Computed values

FeNi (Fmmm) / GGA-PBE / net spin moment: 1.6 μ_B/atom; vs measured: FeNi (alloy, Fm-3m): saturation moment per atom 1.64 μB (magnetic induction)
wurtzite GaP (P6$_3$mc), -2% equibiaxial strain in (10$\bar{1}$0) / GGA-PBEsol / mean atomic volume: 19 Å3/atom; vs measured: unstrained GaP (F-43m): volume 20.24 Å³/atom (diffraction)
GeTi (P6$_3$mc), using the SnGe cell parameters / optB88-vdW / computed band gap E$_g$: 0.5 eV
CuIn$_5$Se$_8$ (P$\bar{4}$2m), +2% equibiaxial strain in (001) / GGA-PBEsol / mean atomic volume: 27 Å3/atom
CNNbW (Pm) / LDA / density of states within about 0.2 eV of the Fermi energy: 0.503 states/eV per atom
GeN$_4$Si$_2$ (P2$_1$/m), +3% equibiaxial strain in (001) / GFN1-xTB (tight binding) / average electron effective mass: 1.29 m0
Hf$_2$O$_8$SnTi (Immm) / GGA-PBEsol / average electron effective mass: 0.74 m0
Ag$_2$GaLi (Fm$\bar{3}$m) / GGA-PBEsol / mean atomic volume: 15 Å3/atom
BiLiO$_2$ (R$\bar{3}$m) / GGA-PBE / harmonic mean of the directional hole effective masses: 1.185 m0
HfN$_3$NbZr (I4mm), -1% equibiaxial strain in (110) / r²SCAN / perpendicular strain ε$_⊥$ along the (110) normal: 0.418 %
Ba2TiRuO6 (Fm-3m) / GGA-PBE / D$_{calc}$: 6.565 g cm⁻³ / average distance from each atom to its closest neighbor: 2.178 Å / lattice parameter a: 8.071 Å / average distance from the Ba site to its 12 nearest neighbors: 2.853 Å
SrH2 (Fm-3m) / GGA-PBEsol / ΔH$_f$: -0.5 eV/atom; vs measured: SrH2 (distorted PbCl2 type, Pnma): formation enthalpy -42.3 kcal/mol, or -0.611 eV/atom
1T-PtSe$_2$ (P$\bar{3}$m1), +2% equibiaxial strain in (0001) / vdW-DF-cx / density of states within about 0.2 eV of the Fermi energy: 0.256 states/eV per atom / E(ε) − E(0): 7.888 meV per atom / mean in-plane stress σ$_∥$ (positive = tensile): 3.058 GPa
HfOSZr (P3m1) / GGA-PBEsol / ΔH$_f$: -2.0 eV/atom
O$_3$PbZr (P4mm), +1% equibiaxial strain in (001) / HSE06@PBE / computed band gap E$_g$: 3.1 eV
As$_2$Cr$_2$I$_2$V (C2/m), +1% equibiaxial strain in (001) / GGA-PBEsol / mean atomic volume: 23 Å3/atom
rock-salt HgSe (Fm-3m) / MS2 (remark: doubtful: it includes the strain energy of another functional's geometry) / relative total energy (P3121 phase taken as zero): 2.50 meV per atom
Fe2PtCo (Pmmm) / MACE-MPA-0 (machine-learned potential) / shear modulus (VRH average): 69.36 GPa / VRH-averaged elastic modulus E: 185.6 GPa / Poisson's ratio (Voigt–Reuss–Hill average): 0.338 / polycrystalline P-wave velocity: 4.915 km/s / isotropic aggregate V$_S$: 2.431 km/s / Debye temperature derived from elastic moduli: 346.1 K
HfO$_4$Sn (Cmmm), +3% equibiaxial strain in (001) / GGA-PBE / E(ε) − E(0): 20.93 meV per atom / mean in-plane stress σ$_∥$ (positive = tensile): 8.302 GPa
ordered Ba$_{0.5}$Ca$_{0.5}$ZrO$_3$ (Cmcm) / HSE06@PBE / computed smallest direct gap: 5.327 eV
Al$_8$Cu$_3$Rh (C2), -1.2% equibiaxial strain in (001) / LDA / density of states within about 0.4 eV of the Fermi energy: 0.356 states/eV per atom / E(ε) − E(0): 2.061 meV per atom / mean in-plane stress σ$_∥$ (positive = tensile): -1.468 GPa
MoSi$_4$Ti (F222), +2% [100] uniaxial strain / rSCAN / computed band gap E$_g$: 0.0 eV
ordered In$_{0.5}$Ga$_{0.5}$N (P3m1), +1.5% equibiaxial strain in (11$\bar{2}$0) / AM05 / mean atomic volume: 14 Å3/atom
GeSe, nanosheet, +1.5% uniaxial strain along the shortest lattice vector / GGA-PBEsol / electron affinity χ: 3.5 eV